{"formula": "NbW2Mo", "sg": "Fm-3m, #225", "xc": "r2SCAN meta-GGA", "lattice constant a [Å]": 6.383, "density [g/cm³]": 14.22, "mean distance to the nearest neighbour [Å]": 2.764}
{"formula": "KNa2PO3S", "sg": "Cm", "case": "-1% biaxial strain in the (001) plane", "xc": "DFT (PBEsol)", "static dielectric constant": 7}
{"formula": "Au2Ca2BiSb", "sg": "P-4m2", "xc": "r2SCAN+D3(BJ)-ATM", "volume [Å³ per atom]": 26}
{"formula": "Ga2BNP2", "sg": "Cm, #8", "xc": "DFT (PBEsol)", "shear modulus (Hill average) [GPa]": 86.12, "Young's modulus (Hill average) [GPa]": 211.9, "Poisson's ratio (Hill average)": 0.230, "Vickers hardness (empirical estimate) [GPa]": 13.00, "longitudinal speed of sound in a polycrystal [km/s]": 7.420}
{"formula": "Ir4As4TeSe3", "sg": "R3, #146", "xc": "vdW-DF2", "volume [Å³ per atom]": 21}
{"formula": "Be2Zn2STe3", "sg": "Pmm2, #25", "xc": "HSE12s", "calculated smallest direct gap [eV]": 2.342}
{"formula": "PdSi2", "sg": "Fm-3m, #225", "xc": "vdW-DF-C09", "remark": "without LO-TO splitting", "highest zone-center phonon frequency [cm⁻¹]": 277}
{"formula": "ScZnRhO4", "sg": "Imma, #74", "xc": "r2SCAN+D3(BJ)", "lowest optical phonon at the zone centre (negative if imaginary) [cm⁻¹]": 124.4}
{"formula": "K2NaBi", "sg": "F-43m, #216", "xc": "r2SCAN meta-GGA", "calculated smallest direct gap [eV]": 0.639}
{"formula": "Ba3SiO", "sg": "Imma, #74", "xc": "HSE06 hybrid DFT", "calculated band gap [eV]": 0.4, "expt.": "Ba3SiO (orthorhombic inverse perovskite, Pnma): band gap = 0.62 eV (ceramic, 300 K, diffuse reflectance)"}
{"formula": "AgIn2AsS2", "sg": "I-4m2, #119", "case": "at p = 1 GPa", "xc": "HSE06 hybrid DFT", "calculated band gap [eV]": 0.8}
{"formula": "beta-ZrSi", "sg": "Cmcm", "case": "+1% biaxial strain in the (010) plane", "xc": "MACE-MPA-0 (machine-learned potential)", "remark": "without LO-TO splitting", "highest zone-center phonon frequency [cm⁻¹]": 333}